Simulation summary

Tl$_{2}$SeI$_{4}$ [I4/mmm], (101)-oriented surface, 17.6 Å film by HSE06 => average nearest-neighbor distance 3.017 Å, film thickness measured between the outermost atomic centers 15.21 Å, smallest interatomic separation 2.735 Å
GaAl3N2As2 [P3m1] by WC => near-Fermi-level density of states (DOS, window half-width ≈ 0.4 eV) 0.113 states/eV per atom
NiF$_{3}$ [R$\bar{3}$], (11$\bar{2}$0)-oriented surface, 12.0 Å film by HSE06 => max. atomic spin moment m$_{s}$ 0.949 μ_B
Cu$_{2}$SiTe$_{3}$ [Cc] by PET-OMAD-S (machine-learned potential) => mean atomic volume 25.6 Å³ per atom
BeZnSeTe [Pmm2], neutral tellurium-site vacancy (V$_{\mathrm{Te}}$), 32-atom cell, from the pure elements by optPBE-vdW (remark: doubtful: it includes the strain energy of another functional's geometry) => energy of formation 2.21 eV
Cu$_{4}$ZnAl [C2/m], substitutional gallium impurity at the zinc site (Ga$_{\mathrm{Zn}}$), 1 in 6 by r2SCAN => unit-cell edge length a 8.331 Å, b-axis length 3.443 Å, c-axis length 5.400 Å, mean dopant–neighbour distance over the 12 closest atoms 2.599 Å, ΔV/V (per-atom volumes) 0.267 %
V$_{4}$CP$_{2}$N [P$\bar{3}$m1], neutral nitrogen-site vacancy (v$_{\mathrm{N}}$), 32-atom cell, from the pure elements by HSE06 (remark: doubtful: it includes the strain energy of another functional's geometry) => energy of formation 1.11 eV
MgCN$_{2}$ [R$\bar{3}$m] by HSE06 => unit-cell edge length a 3.275 Å, c-axis length 14.09 Å, mass density 2.448 g/cc, average nearest-neighbor distance 1.465 Å, average bond length from Mg to its 6 closest atoms 2.203 Å; vs experiment: a = 3.273, c = 14.128 Å (powder X-ray diffraction)